Compound  Symmetry  Case  Functional  Remark  Result  experiment
wurtzite GaAs  P63mc  -  GGA-PBEsol  -  unit-cell parameter a 4.010 Å; cell length c 6.609 Å; mass density 5.218 g/cm^3; ⟨dNN⟩ 2.461 Å; minimum first-shell coordination distance d_min of Ga 2.461 Å; maximum distance from Ga to its first-shell neighbors 2.472 Å  a = 3.989, c = 6.564 Å (powder); GaAs (cubic, F-43m): density = 5.32 g/cm³ (298 K)
BaNbPO2  P4/mmm  -  GGA-PBEsol  -  density of electronic states g(E) within roughly 0.2 eV on either side of the Fermi level 0.264 states/eV per atom; polycrystalline shear modulus in the Voigt-Reuss-Hill approximation 72.49 GPa; modulus of elasticity (Hill average) 184.0 GPa; elastic stiffness constant C11 259.2 GPa; elastic stiffness constant C12 129.0 GPa; elastic stiffness constant C13 46.03 GPa  -
SrCaMn2Bi4  P4mm  +2.4% uniaxial strain along [100]  GGA-PBE  not the ground state  spin polarization around the Fermi energy -23.26 %; largest local magnetic moment (spin contribution) 3.778 μB; strain energy per atom 2.609 meV per atom; uniaxial normal stress (compression negative) 1.230 GPa  -
BaBF4I  F-43m  -  GGA-PBE  without LO-TO splitting  top zone-centre optical mode 989 cm-1  -
MoVC₂  P3̄m1, No. 164  -  LAK  -  calculated bandgap 0.0 eV  -
Bi₅SbS₉  -  two-dimensional (2D) nanosheet, under an in-plane biaxial strain of +2%  GGA-PBE  -  ionization potential (IP) 6.2 eV  -
Au₃Cu  Pm3̄m, No. 221  (001) in-plane biaxial strain of +1.5%  PET-OMat-S (machine-learned potential)  without LO-TO splitting  top zone-centre optical mode 153 cm-1  -
Zr₅C₂N₃  C2/m, No. 12  +0.75% [100] uniaxial strain  r²SCAN  -  density of electronic states g(E) within roughly 0.2 eV on either side of the Fermi level 0.268 states/eV per atom; strain energy per atom 0.880 meV per atom; uniaxial normal stress (compression negative) 3.150 GPa  -
orthorhombic MgGeN₂  -  +3% [010] uniaxial strain  GLLB-SC  -  directionally averaged hole effective mass (harmonic mean) 0.662 m₀  -
Mg₄CdZnO₆  P2/m, No. 10  -  PET-OMat-S (machine-learned potential)  -  lowest optical phonon frequency at Γ (imaginary shown as negative) 101.0 cm-1  -
cubic perovskite PbMoO₃  Pm3̄m, No. 221  pressure: 2 GPa  GGA-PBEsol  -  lowest optical phonon frequency at Γ (imaginary shown as negative) 52.15 cm-1  -
TaS₂  R3̄m, No. 166  -  PBE+D3(BJ)  -  cell volume per atom 19 Å3/atom  TaS2 (Fmm2): volume = 35.06 Å³/atom (diffraction)